Within PBEsol, Sc2GeO4 (space group R-3m) (at 3 GPa) is found to have a mean electron effective mass of 0.58 electron masses.
Within r2SCAN, Si2GeSn (space group Pmm2) (+3% biaxial strain in the (001) plane) is found to have an energy relative to the unstrained cell of 16.53 meV/atom and a mean in-plane stress, positive in tension of 3.595 GPa.
Within PBEsol, InAg2Sn4 intermetallic (space group C2/m) is found to have a density of states within about 0.2 eV of the Fermi level of 0.466 states/eV per atom.
Within PBEsol, NbSn2 intermetallic (space group Fddd) (lattice parameters set to WSn2 values) is found to have an elastic Debye temperature of 325.6 K.
MgPbZnSe3 (magnesium lead zinc selenide) (space group P63mc) (at 6 GPa) was studied in LDA, where its mean electron effective mass equals 0.49 electron masses.
Pt5Cu2Ni (space group R-3m) was studied in PBEsol, where its density equals 17.62 g/cm³, its mean distance to the nearest neighbour equals 2.551 Å, its lattice constant a equals 4.258 Å, its lattice constant c equals 20.91 Å and its mean distance from the Pt site to its first shell of neighbours equals 2.729 Å.
Within HSE06, Cu3AsTe4 (space group I-42m) (remark: doubtful: it includes the strain energy of another functional's geometry) is found to have a formation energy of -0.12 eV per atom.
Within mBEEF, USeAs (space group P4/nmm) is found to have a volume of 22.5 Å³ per atom. In the lab, it shows a volume of 22.11 Å³/atom (diffraction).